{"formula": "tetragonal Zn2GeTe4", "sg": "I-42m", "xc": "PET-OMAD-S (machine-learned potential)", "min. optical phonon freq. at Γ (imag. as negative) [cm⁻¹]": 53.63}
{"formula": "triclinic C14H4S12", "sg": "P-1", "case": "+1% uniaxial strain along [010]", "xc": "M06-HF", "calculated band-gap energy [eV]": 7.1}
{"formula": "fcc Ar", "sg": "Fm-3m", "case": "at 4.5 GPa", "xc": "r2SCAN+D3(BJ)", "effective mass of electrons [m_e]": 0.47, "lab value": "Ar (solid, Fm-3m) at ambient pressure: electron mass = 0.5 m_e (from Wannier series of Xe impurity, impurity exciton spectra)"}
{"formula": "GdVO4", "sg": "I41/amd", "case": "-1.6% uniaxial strain along [001]", "xc": "HSE06 hybrid DFT", "highest spin magnetic moment among all atomic sites [μB]": 6.843}
{"formula": "tetragonal La2BiAs", "sg": "P4/mmm", "case": "at 2 GPa", "xc": "GGA-PBEsol", "near-Fermi-level density of states (DOS, window half-width ≈ 0.2 eV) [states/eV per atom]": 0.122}
{"formula": "rhombohedral ZnPtF6", "sg": "R-3", "xc": "MACE-MPA-0 (machine-learned potential)", "cell volume per atom [Å³ per atom]": 13, "lab value": "volume = 12.37 Å³/atom (diffraction)"}
{"formula": "T-YNbO4", "case": "at 3 GPa", "xc": "HSE06 hybrid DFT", "calculated band-gap energy [eV]": 5.6, "lab value": "YNbO4 (monoclinic fergusonite, C2/c) at ambient pressure: band gap = 4.55 eV (powder, UV-vis diffuse reflectance)"}
{"formula": "triclinic Li2BeSiTe4", "sg": "P1", "case": "+3% biaxial strain in the (001) plane", "xc": "GGA-PBEsol", "unit cell dimension a [Å]": 7.462, "cell parameter along the b axis [Å]": 7.546, "c-axis length [Å]": 8.655, "crystallographic density Dx [g cm⁻³]": 3.988, "avg. NN distance rNN [Å]": 2.466, "smallest first-neighbour distance of beryllium [Å]": 2.260}
{"formula": "Ge2O3H2", "sg": "R-3", "xc": "TM", "E_onset (α = 10 μm⁻¹) [eV]": 5.347, "optical reflectivity at a wavelength of 589 nm [%]": 7.194, "index of refraction n for 589 nm light": 1.733, "absorption index k at 589 nm": 0.000, "index of refraction n for 193 nm light": 2.208, "absorption index k at 193 nm": 0.638}
{"formula": "Co3AgRu3", "sg": "I4mm", "xc": "r2SCAN meta-GGA", "near-Fermi-level density of states (DOS, window half-width ≈ 0.2 eV) [states/eV per atom]": 1.076, "spin polarization P close to the Fermi level [%]": -23.08, "highest spin magnetic moment among all atomic sites [μB]": 1.937}
{"formula": "orthorhombic Ga6AlPSb6", "sg": "Imm2", "case": "-3% biaxial strain in the (001) plane", "xc": "r2SCAN meta-GGA", "cell volume per atom [Å³ per atom]": 27}
{"formula": "tetragonal ScNbMnFe", "sg": "P42/mmc", "case": "+4.5% biaxial strain in the (001) plane, other dimensions held", "xc": "PET-OMat-S (machine-learned potential)", "energy difference ΔE with respect to the unstrained lattice [meV atom⁻¹]": 54.66, "average in-plane stress (tensile positive) [GPa]": 10.81}
{"formula": "TaMo2W3Al2", "sg": "C2", "xc": "r2SCAN+rVV10", "near-Fermi-level density of states (DOS, window half-width ≈ 0.2 eV) [states/eV per atom]": 0.297}
{"formula": "tetragonal Cs2HfBr5I", "sg": "I4mm", "xc": "GGA-PBEsol", "calculated band-gap energy [eV]": 2.6}
{"formula": "monoclinic Y2Mn2Ga2C", "sg": "C2/m", "xc": "BEEF-vdW", "remark": "doubtful: the result may owe much to the strain of another method's geometry", "magnetization M [Bohr magnetons per atom]": 0.5}
{"formula": "tetragonal VCo2Pb", "sg": "I4/mmm", "case": "on the lattice of VCo2Ge", "xc": "HSE12s", "remark": "doubtful: a label or description may not fit the structure that was computed", "C11 [GPa]": 302.9, "C12 [GPa]": 475.7}